LC-ωPBE+SOC gives Na2CaPbBr6 [R3] an elastic stiffness coefficient c33 of 29.75 GPa, an elastic stiffness coefficient c44 of 10.80 GPa, a νH of 0.329, a longitudinal sound speed in the polycrystalline material of 2.847 km s⁻¹, an isotropic aggregate VS of 1.437 km s⁻¹ and an elastic Debye temperature θD of 150.7 K. DFT (r2SCAN) gives CdGa2O4 (cadmium gallium oxide) [P-42m, no. 111] an εs of 7.6. HISS gives SnIrNiTi [I-4m2, no. 119] (remark: doubtful) a theoretical band gap of 0.53 eV. DFT (r2SCAN) gives Ga2Ni2MgLa [P-3m1, no. 164] (at 3 GPa) a cell volume per atom of 17.4 Å^3/atom. In experiments on In0.5Al0.5P (zincblende random alloy, F-43m), the smallest direct gap is 2.6 eV (film, low-temperature optical absorption). M08-SO predicts that InAlP2 [P3m1] (-0.75% uniaxial strain along [0001]) has a theoretical band gap of 3.99 eV. HSE06+D3 predicts that SO2 (sulfurous anhydride) [Aea2, no. 41] (at 3 GPa) has a theoretical band gap of 3.93 eV. DFT-PBEsol predicts that Zn3Be3S5Se [P3m1, no. 156] ((0001) biaxial strain, ε = -1%) has an εs of 8.4. vdW-DF2 predicts that Ba2LaTaSe6 [R-3] (remark: without LO-TO splitting) has a highest phonon wavenumber at q = 0 (without LO–TO splitting) of 227 1/cm. vdW-DF3-opt1 predicts that Al3GaSb3As [R3m, no. 160] (remark: doubtful: the gap is so narrow that the bands may be inverted) has a harmonic mean of the directional hole effective masses of 0.101 m_e. As measured, unstrained Al (Fm-3m) has a band gap of 0 eV (a metal, no gap). DFT (LDA) predicts that hcp aluminium [P63/mmc, no. 194] (under uniaxial strain of +0.8% in the [0001] direction) has a theoretical band gap of 0.00 eV. DFT-PBEsol gives TiZrCSe [P-6m2, no. 187] (remark: without LO-TO splitting) a highest phonon wavenumber at q = 0 (without LO–TO splitting) of 573 1/cm. hybrid DFT (HSE06) predicts that rutile vanadium(IV) oxide [P42/mnm, no. 136] (with the lattice vectors of CrO2) has a maximum local spin moment of 0.888 μ_B. PBEsol+DMFT gives Co5Fe [P-62m, no. 189] a largest long-lived d-shell local moment in the paramagnetic state of 1.422 μ_B, a maximum equal-time d-shell moment of 2.229 μ_B and a quasi-particle mass in units of the bare band mass of 2.139. DFT (LDA) predicts that CdLi2Cl2Br2 [Cmmm, no. 65] has a me* of 0.31 m_e. hybrid DFT (HSE06) predicts that InFrS2 [C2/c, no. 15] (remark: doubtful: it relaxed to a cell whose proportions differ from the given one's by over 8%) has a theoretical band gap of 3.38 eV. DFT-PBEsol predicts that GaAg2BTe3Se [P1, no. 1] (remark: doubtful) has an εs of 13.8. rVV10 gives WZrSeTe3 [P3m1, no. 156] (remark: without LO-TO splitting) a highest phonon wavenumber at q = 0 (without LO–TO splitting) of 244 1/cm. DFT (r2SCAN) gives AuBa [R-3m, no. 166] (remark: doubtful) a lowest zone-centre optic mode frequency (negative when imaginary) of 41.83 1/cm. MACE-MPA-0 (machine-learned potential) gives ordered Hf2.5Zr0.5C [C2/m, no. 12] a ΔEf of -0.45 eV atom⁻¹. DFT-PBEsol predicts that ordered Hf0.5Zr0.5Mo [Fm-3m, no. 225] (with the lattice vectors of HfTaMo2) has a theoretical band gap of 0.00 eV. hybrid DFT (HSE06) gives ZnMg2BeTe4 [P-42m, no. 111] a cell volume per atom of 29.4 Å^3/atom. DD-r2SCANH gives Mg2Cd2S3Se [R3m, no. 160] a theoretical band gap of 3.49 eV. OFR2 predicts that Na2SrSiO4 [I-42m] has a me* of 0.42 m_e. In the lab, Ga2Se3 (Cc) shows a volume of 24.56 Å³/atom (diffraction). DFT (r2SCAN) predicts that Ga2Se3 [R-3c] has a cell volume per atom of 21.5 Å^3/atom. Experimentally, unstrained Ta2O5 (Amm2) has a band gap of 4.0 eV (powder, diffuse reflectance). DFT-PBEsol gives Ta2O5 (ditantalum pentoxide) [Cmmm, no. 65] (applied [100]–[010] shear of +1.8%) a theoretical direct gap Eg,dir of 2.834 eV. PET-OMat-S (machine-learned potential) predicts that AgGa2AsSe2 [I-4m2] has a lowest zone-centre optic mode frequency (negative when imaginary) of 38.88 1/cm. DFT (LDA) gives AuPtScMg [F-43m, no. 216] (remark: without LO-TO splitting) a highest phonon wavenumber at q = 0 (without LO–TO splitting) of 278 1/cm. WC predicts that Rb3ClBr2 [P-3m1, no. 164] has a me* of 0.39 m_e. In the lab, unstrained Pt3Nb (P21/m) shows a volume of 15.35 Å³/atom (diffraction). DFT (r2SCAN) gives Pt3Nb [Pm-3m, no. 221] ((001) biaxial strain, ε = -0.5%) a cell volume per atom of 15.6 Å^3/atom. DFT (r2SCAN) gives CuFe4Cr [F-43m, no. 216] a density of states N(E) averaged over approximately EF ± 0.2 eV of 0.770 states/eV per atom, a spin polarization ratio near the Fermi energy of -36.17 % and a maximum local spin moment of 3.378 μ_B. SCAN+rVV10 predicts that In8Pd3Ni [Pm-3m, no. 221] has a cell volume per atom of 20.7 Å^3/atom. DFT (r2SCAN) gives ZnBeTe2 [Pmn21, no. 31] (under uniaxial strain of -1.2% in the [001] direction) a cell volume per atom of 25.4 Å^3/atom.